First-principles data

Q: What does HSE06+D3 give for IF₅ [Cmc2₁, orthorhombic] (+1% isotropic strain within the (001) plane)?
A: The calculated direct gap E_g,dir is 6.630 eV, the E_strain is -0.167 meV/atom and the mean in-plane stress (negative in compression) is 0.160 GPa.

Task: estimate the HSE06 hybrid DFT result for PbGeAs2O8 [C2/m].
Answer: calculated direct gap E_g,dir 5.136 eV

Q: What does mTASK give for La2YScO6 [P-6m2] (-1% uniaxial strain along [0001])?
A: The calculated direct gap E_g,dir is 3.427 eV.

Task: estimate the GW (G0W0 from PBE) result for SrNiSeO₆ [P312, trigonal] (keeping the SrNiTeO₆ lattice).
Answer: calculated direct gap E_g,dir 2.141 eV

Q: What does r2SCAN meta-GGA give for Ag₂SiS₃ [P2₁/c, monoclinic] (+2% isotropic strain within the (001) plane)?
A: The calculated direct gap E_g,dir is 2.006 eV.

Task: estimate the GGA-PBEsol result for K₂PdSe₂ [Cmc2₁, orthorhombic] (keeping the K₂PdS₂ lattice).
Answer: calculated direct gap E_g,dir 1.343 eV

Q: What does GW (G0W0 from r²SCAN) give for SrGe2I6 [C2/m] (+2% biaxial strain in the (001) plane, other dimensions held)?
A: The calculated direct gap E_g,dir is 3.562 eV.

Task: estimate the HSE06+D3 result for TeO₂ [Ima2, orthorhombic].
Answer: calculated direct gap E_g,dir 4.096 eV
As measured, TeO2 (alpha-TeO2 (paratellurite), P41212) has a smallest direct gap of 3.79 eV (powder, diffuse reflectance spectroscopy).

Task: estimate the HSE06 hybrid DFT result for Hg₅MgSe₅Te [Pmm2, orthorhombic].
Answer: calculated direct gap E_g,dir 0.257 eV

Q: What does vdW-DF-C09 give for Bi2SiN2O2 [P-3m1] (on the lattice of Bi2CN2O2)?
A: The calculated direct gap E_g,dir is 0.691 eV.

Q: What does DD-RSH-CAM give for CaSbS3 [R-3]?
A: The calculated direct gap E_g,dir is 3.051 eV.

Task: estimate the TASK result for MgZn₄Se₄Te [Imm2, orthorhombic].
Answer: calculated direct gap E_g,dir 2.689 eV

Q: What does r²SCANh give for wolframite-type GaTaO₄ [P2/c, monoclinic]?
A: The calculated direct gap E_g,dir is 5.181 eV.

Task: estimate the evGW@r²SCAN result for PtSeO₄ [Cmcm, orthorhombic] (under 2.5 GPa).
Answer: calculated direct gap E_g,dir 1.720 eV

Task: estimate the r2SCAN meta-GGA result for LiLuCl₄ [I4₁/a, tetragonal].
Answer: calculated direct gap E_g,dir 5.331 eV

Q: What does r2SCAN meta-GGA give for SrCaCu₄O₄ [I4̄m2, tetragonal] (under +4.5% shear between [100] and [001])?
A: The calculated direct gap E_g,dir is 1.867 eV.

Q: What does B1WC give for YAuTe₂ [P3̄m1, trigonal] (keeping the YAgTe₂ lattice)?
A: The calculated direct gap E_g,dir is 1.379 eV.

Task: estimate the HSE06+D3(BJ) result for ZrTeS2 [Pm] (+3% biaxial strain in the (001) plane).
Answer: calculated direct gap E_g,dir 1.126 eV

Q: What does r²SCAN+D4 give for C₃₄H₂₄Te₂ [C2/c, monoclinic]?
A: The calculated direct gap E_g,dir is 0.654 eV.

Q: What does LC-ωPBE give for HfZr₂S₅Te [P1, triclinic] (-1% isotropic strain within the (001) plane)?
A: The calculated direct gap E_g,dir is 6.400 eV.

Task: estimate the DFT-LDA result for skippenite (Bi₂Se₂Te) (under uniaxial strain of +3.6% in the [0001] direction, other dimensions fixed).
Answer: calculated direct gap E_g,dir 0.908 eV
Experimentally, unstrained Bi2Se2Te (alloy, R-3m) has a band gap of 0.25 eV (ARPES at 10-80 K).

Q: What does HSE06+D3(BJ) give for C₆N₆O₃ [P2₁, monoclinic] (+2.25% equibiaxial strain in (001), other strain components zero)?
A: The calculated direct gap E_g,dir is 3.945 eV.

Q: What does LMBJ give for chalcopyrite AgAlSe₂?
A: The calculated direct gap E_g,dir is 2.356 eV.
Measurements on AgAlSe2 (I-42d) find a band gap of 2.55 eV (chalcopyrite).

Q: What does GLLB-SC give for Mg₃Cd₃S₄Se₂ [P3m1, trigonal] (+3% isotropic strain within the (0001) plane)?
A: The calculated direct gap E_g,dir is 2.786 eV.

Task: estimate the HSE06 hybrid DFT result for antifluorite Mg₂Ge [Fm3̄m, cubic] (under uniaxial strain of +2% in the [001] direction, other dimensions fixed).
Answer: calculated direct gap E_g,dir 1.607 eV, median photon energy of the optical transitions 3.365 eV, E_strain 3.102 meV/atom and axial stress under uniaxial loading (tensile positive) 2.329 GPa
Experimentally, unstrained Mg2Ge (Fm-3m) has a smallest direct gap of 1.64 eV.

Task: estimate the r²SCAN0 result for Al5P2Sb3 [Imm2].
Answer: calculated direct gap E_g,dir 1.822 eV

Q: What does evGW@r²SCAN give for Ca₂SnGeO₆ [I4/m, tetragonal] (keeping the Ca₂TiGeO₆ lattice)?
A: The calculated direct gap E_g,dir is 6.055 eV and the median photon energy of the optical transitions is 13.27 eV.

Task: estimate the HSE06 hybrid DFT result for Ge₄RuP₄ [P1, triclinic] (uniaxially strained by -2.25% along [100]).
Answer: calculated direct gap E_g,dir 1.829 eV, E_strain 4.592 meV/atom and axial stress under uniaxial loading (tensile positive) -3.543 GPa

Task: estimate the HSE06 hybrid DFT result for ZnCdTe₂ [P4̄m2, tetragonal] (uniaxially strained by -3% along [110]).
Answer: calculated direct gap E_g,dir 1.691 eV

Q: What does HSE06 hybrid DFT give for KAgHgS2 [C2/m] (-1.5% biaxial strain in the (010) plane)?
A: The calculated direct gap E_g,dir is 1.230 eV, the E_strain is 1.332 meV/atom and the mean in-plane stress (negative in compression) is -0.493 GPa.

Q: What does HSE06 hybrid DFT give for Ga₅N₃O₃ [Pmm2, orthorhombic]?
A: The calculated direct gap E_g,dir is 3.256 eV.

Task: estimate the r²SCAN+D3(BJ) result for hcp Ar [P6₃/mmc, hexagonal].
Answer: calculated direct gap E_g,dir 9.581 eV
As measured, Ar (fcc, Fm-3m) has a band gap of 14.2 eV.